* tetragonal Sc4ZnGa in I422, No. 97: r²SCAN maximum magnetic moment on an individual atom 0.31 μB, magnetisation μ0M 0.22 T, absolute value of the spin polarization at EF 22 %, energy gain of the FM state over the most stable alternative spin configuration 27 meV per magnetic atom
* tetragonal Eu5As2Te in I4/mcm, No. 140: GGA-PBE theoretical energy gap 0.0 eV
* tetragonal RbTl2F7 in I4/mmm, No. 139: r²SCAN density 6.93 g/cm^3, E_hull (compound itself excluded from the hull) 62 meV per atom, E_coh per atom 3.27 eV/atom
* monoclinic CaB4O7 in C2, No. 5: r²SCAN average volume per atom 8 A^3/atom
* triclinic Bi3TaO7 in P-1, No. 2: r²SCAN formation energy -1.9 eV/atom
* cubic Si3N4 in P-43m, No. 215: r²SCAN average volume per atom 10 A^3/atom [observed: Si3N4 (P63/m): volume 10.39 Å³/atom (200 K, diffraction)]
* Sr2LaAlO5 in I4/mcm: r²SCAN formation energy -3.3 eV/atom
* rhombohedral Rb2Pt3O8 in R-3m, No. 166: r2SCAN+rVV10 average volume per atom 16 A^3/atom
* CuRuO3 in C2: r2SCAN linear response, Monte Carlo Néel temperature from linear-response theory 220 K
* K2PdH4 in I4/mmm: r2SCANh formation energy -0.4 eV/atom
* trigonal BaMg5Sb4 in P-3m1, No. 164: HSEsol theoretical min. direct gap 1.69 eV, theoretical band gap including spin-orbit coupling 0.61 eV, density 4.34 g/cm^3, E_hull (compound itself excluded from the hull) 7 meV per atom
* Fe3RuV2O12 in Cc: r2SCAN+U spin polarisation of the current along its most favourable direction 0.0 %, maximal altermagnetic spin-splitting energy 0.00 eV, average AM spin splitting 0.000 eV, stabilization energy of the best altermagnetic state over the best non-altermagnetic state -42.5 meV per magnetic atom